First-principles data

Q: What does DFT-r2SCAN give for Ba3Fe2O5F2 in I4/mmm?
A: The highest magnetic moment on any atom is 3.56 Bohr magnetons, the magnetic polarization J is 0.00 T and the energy gain of the FM state over the most stable alternative spin configuration is -362.9 meV per magnetic atom.

Task: estimate the DFT-r2SCAN result for brownmillerite-type Co2Sr2O5 in Ima2.
Answer: formation energy from the elements -2.10 eV atom⁻¹

Task: estimate the DFT-r2SCAN result for Zn2FeMn5C2 in P4/mmm.
Answer: mean atomic volume 12.3 Å3/atom

Task: estimate the DFT-r2SCAN result for FeBaON in P2_1.
Answer: highest magnetic moment on any atom 3.17 Bohr magnetons, magnetic polarization J 0.00 T and energy gain of the FM state over the most stable alternative spin configuration -674 meV per magnetic atom

Q: What does DFT-r2SCAN give for TiFeCo2 in Fm-3m?
A: The formation energy from the elements is -0.31 eV atom⁻¹.

Q: What does DFT-r2SCAN give for SrBaB2O5 in I4/mcm?
A: The epitaxial strain on Ge(001) (best simple symmetry-preserving lattice match) is 0.4 %.

Q: What does DFT-r2SCAN give for AlMn in Pnma?
A: The highest magnetic moment on any atom is 3.24 Bohr magnetons and the magnitude of the spin polarisation P at the Fermi energy is 28 %.
In the lab, AlMn (τ, P4/mmm) shows an ordered moment of 1.94 μB (for Mn).

Q: What does DFT-r2SCAN give for BaLi2Cl4 in I422?
A: The formation energy from the elements is -2.40 eV atom⁻¹.

Task: estimate the DFT-r2SCAN result for pentlandite Co9S8.
Answer: minimum matching area on Ni(001) within 2% lattice mismatch 48 Å²

Q: What does r2SCAN+U give for Fe2TeO6 in P42/mnm?
A: The epitaxial strain on Ni(001) (best simple symmetry-preserving lattice match) is 6.5 %.

Q: What does DFT-PBE give for KMnSb in P4/nmm?
A: The formation energy from the elements is -0.24 eV atom⁻¹.

Task: estimate the r2SCAN+U result for FeF3 in Fd-3m.
Answer: mean atomic volume 17.4 Å3/atom
In the lab, FeF3 (Fd-3m) shows a volume of 17.20 Å³/atom (diffraction).

Q: What does DFT-r2SCAN give for Mn4AsP3 in P-6m2?
A: The highest magnetic moment on any atom is 3.51 Bohr magnetons, the magnetic polarization J is 0.00 T, the magnitude of the spin polarisation P at the Fermi energy is 0.0 % and the energy gain of the FM state over the most stable alternative spin configuration is -179 meV per magnetic atom.

Q: What does constrained RPA (on PBEsol's bands without spin) give for CrCuO2 delafossite?
A: The constrained-RPA on-site interaction U for the frontier d manifold is 2.3 eV, the J_H (cRPA, frontier d bands) is 0.42 eV, the correlation strength U/W of the frontier d bands from constrained RPA is 1.97 and the energy needed to transfer an electron from one ion to another, normalized by its orbitals' broadening from hopping is 2.87.

Q: What does DFT-r2SCAN give for LaBr in R-3m?
A: The misfit strain ε on the hexagonal BN(0001) substrate (optimal simple match with symmetry preserved) is 5 %.

Q: What does r2SCAN+U give for AlFe3O6 in R32?
A: The theoretical density is 4.95 g/cm^3 and the decomposition energy (negative if stable) is 26 meV atom⁻¹.

Task: estimate the DFT-r2SCAN result for AlCo3 in Fm-3m.
Answer: highest magnetic moment on any atom 2.10 Bohr magnetons, magnetic polarization J 1.26 T, magnitude of the spin polarisation P at the Fermi energy 58 % and energy gain of the FM state over the most stable alternative spin configuration 95 meV per magnetic atom

Task: estimate the DFT-r2SCAN result for Ni2Cu3La2O8 in I4/mmm.
Answer: epitaxial strain on iron (001) at the optimal symmetry-conserving lattice match 0.4 %, minimum matching area on Fe(001) within 2% lattice mismatch 16 Å², epitaxial strain on Fe(001) (best simple symmetry-preserving lattice match) 0.4 % and epitaxial strain on Fe(001) (best simple match) 0.4 %

Q: What does DFT-r2SCAN give for MoBeK6O4F6 in R3m?
A: The mean atomic volume is 17.1 Å3/atom.

Task: estimate the DFT-HSE06 result for SrZnC2O6 in P-4n2.
Answer: calculated minimum direct energy gap 5.55 eV

Task: estimate the DFT-r2SCAN result for NiSr3O4 in Pm-3m.
Answer: formation energy from the elements -2.27 eV atom⁻¹

Task: estimate the r2SCAN+U result for MnCsCl3 in R-3m.
Answer: mean atomic volume 28.5 Å3/atom
Measurements on it find a volume of 27.94 Å³/atom (diffraction).

Q: What does DFT-r2SCAN give for BaAlBO3F2 in P-62c?
A: The theoretical density is 4.47 g/cm^3, the decomposition energy (negative if stable) is -22 meV atom⁻¹ and the cohesive energy per atom is 6.21 eV atom⁻¹.

Task: estimate the DFT-r2SCAN result for antifluorite Li2Te.
Answer: net magnetic moment μ 0.00 Bohr magnetons per atom